Computed values

rhombohedral InGaS3 (R3c, rhombohedral) | PET-OMat-S (machine-learned potential) | compression modulus: 67 GPa
Sb, (0001) film, about 15 Å thick, with Sn for the outermost Sb | DFT-PBEsol | density of states within about 0.2 eV of the Fermi energy: 0.694 states/eV per atom
orthorhombic La2Ni4Si3Ge (Amm2, orthorhombic) | DFT-PBEsol | theoretical density: 6.894 g/cm^3 | mean NN distance: 2.483 Å | lattice parameter a: 5.819 Å | cell parameter along the b axis: 5.782 Å | length of lattice vector c: 9.586 Å | mean Ge–neighbor distance (5 nearest neighbors): 2.437 Å
trigonal Ga2AlBAs4 (P3m1, trigonal), (11-20) surface plane, film thickness 5.8 Å | DFT-PBEsol | mean NN distance: 2.287 Å | extent of the slab's atomic coordinates along the surface normal: 4.523 Å | smallest interatomic separation: 2.011 Å
trigonal SrCd2As2 (P-3m1, trigonal), neutral cadmium vacancy (V_Cd), 30-atom supercell, +1.2% in-plane biaxial strain, (0001)-oriented in the ordered crystal's frame | DFT-PBEsol (remark: doubtful: the moment doesn't fit the electron count, so bands are partly filled on this k-mesh) | total spin magnetic moment of the cell: 0.516 μB | largest local magnetic moment (spin contribution): 0.042 μB
AlScInN3 (P3m1), neutral N vacancy (next to 3 In and 3 Sc), 24-atom cell | DFT-PBE | total spin magnetic moment of the cell: 0.945 μB | largest local magnetic moment (spin contribution): 0.138 μB
NaLiTaNbO6 (R3) | r²SCAN+rVV10 (remark: doubtful) | average electron effective mass: 2.16 m_0
tetragonal RuNiGe2 (P4/mmm, tetragonal), (110) surface plane, film thickness 6.4 Å | DFT-r2SCAN | density of states within about 0.2 eV of the Fermi energy: 0.567 states/eV per atom
trigonal InGaN2 (P3m1, trigonal), neutral gallium antisite on the indium site (Ga_In) (site 3 of 3), 36 atoms/cell | DFT-PBEsol | calculated max. energy gap near EF: 0.323 eV | calculated HOMO-LUMO energy gap ΔEHL: 0.323 eV [measured: In0.5Ga0.5N (alloy, wurtzite, P63mc): band gap = 1.75 eV (film, 295 K, optical absorption)]
orthorhombic WSiGe (Pmmn, orthorhombic), (010) surface plane, film thickness 4.0 Å | DFT (LDA) (remark: doubtful: it includes the strain energy of another functional's geometry) | surface formation energy: 2.18 J/m2
hexagonal MoTaS4 (P-6m2, hexagonal) | rev-vdW-DF2 | density of states within about 0.4 eV of the Fermi energy: 0.335 states/eV per atom
tetragonal WNi (P4/mmm, tetragonal), (110) surface plane, film thickness 7.5 Å | DFT-PBEsol | surface formation energy: 3.04 J/m2
zinc-blende GaAs (F-43m), (110) surface, 22.4 Å film | HSE06@PBE | CBM depth below vacuum: 4.12 eV [measured: electron affinity = 4.07 eV (single crystal, (110) face, photoelectric threshold minus gap)]
C11b NbSi2 (I4/mmm, tetragonal), (001) surface plane, film thickness 4.1 Å | DFT-PBE (remark: doubtful: it includes the strain energy of another functional's geometry) | surface formation energy: 1.89 J/m2
trigonal ZrSeTe (P3m1, trigonal), ultrathin sheet, number of layers: 3 | DFT (LDA) (remark: doubtful) | work function Φ: 5.32 eV
orthorhombic InGaPAs (Pmn21, orthorhombic) | DFT (LDA) (remark: doubtful: it includes the strain energy of another functional's geometry) | formation energy per atom: -0.26 eV atom⁻¹
tetragonal TiPtGe (I-4m2, tetragonal), neutral native germanium interstitial (Ge_i), (001) biaxial strain ε = +0.8% (indexed on the ordered crystal's axes), 24 atoms per cell, elemental reference states | SevenNet-l3i5+D3(BJ) (machine-learned potential) | defect formation enthalpy ΔHf: 1.34 eV
SnGeTe3Se, ultrathin sheet | MACE-MPA-0 (machine-learned potential) | mixing energy relative to isostructural SnGeSe4 and SnGeTe4 sheets: 11.82 meV atom⁻¹
TiCoSi (P-62m), (10-10) surface, 15.6 Å film | DFT-PBE | density of states within about 0.2 eV of the Fermi energy: 0.926 states/eV per atom
HfSeS, sheet | TPSS (remark: doubtful: it includes the strain energy of another functional's geometry) | formation energy per atom: -1.51 eV atom⁻¹
BiSb5Ni6 (R32) | DFT-PBE | density of states within about 0.4 eV of the Fermi energy: 0.544 states/eV per atom
monoclinic BaSO3 (P21/m, monoclinic) | DFT-PBEsol | direction-averaged optical dielectric constant: 3.231 | isotropically averaged refractive index n(λ → ∞): 1.798
Cs2SnI6 (Fm-3m), (111) surface, 7.0 Å film | PBE0@PBE | calculated energy gap: 2.19 eV
ferruccite (NaBF4), neutral fluorine vacancy (V_F) (site 1 of 2), 36 atoms/cell | DFT-PBEsol | calculated max. energy gap near EF: 5.092 eV | calculated HOMO-LUMO energy gap ΔEHL: 1.675 eV
orthorhombic HfTa2Si6 (C222, orthorhombic), neutral silicon vacancy (V_Si) (10-fold site), 36-atom supercell, referenced to the pure elements | DFT-PBEsol | defect formation enthalpy ΔHf: 3.02 eV
In4AsN3 (P-43m), neutral F interstitial, 32-atom cell, from the pure elements | PET-MAD-S 1.6 (machine-learned potential) | defect formation enthalpy ΔHf: -2.71 eV
trigonal Tl2TiF6 (P-3m1, trigonal) | PET-MAD-S 1.6 (machine-learned potential) | average volume per atom: 16.1 Å^3/atom
rock-salt TiN (Fm-3m, cubic), neutral nitrogen vacancy (V_N), Ti-rich limit, 32-atom supercell | DFT-r2SCAN | defect formation enthalpy ΔHf: -0.76 eV
tetragonal NiCuAl2 (P4/mmm, tetragonal), (110) surface plane, film thickness 8.2 Å | DFT-PBE (remark: doubtful: it includes the strain energy of another functional's geometry) | surface formation energy: 1.23 J/m2
trigonal BaSr2Ti3O9 (P-3m1, trigonal), ruthenium replacing titanium (Ru_Ti) (site 2 of 2), 1/6 substitution | r²SCAN+rVV10 (remark: doubtful) | energy of substitution: 6.90 eV
orthorhombic MoGaAs (Fmm2, orthorhombic), ε_biaxial = +0.8%, strain plane (110) | rev-vdW-DF2 | density of states within about 0.4 eV of the Fermi energy: 0.287 states/eV per atom
AlGaMgO4 (Imma) | MACE-MPA-0 (machine-learned potential) | average volume per atom: 10.2 Å^3/atom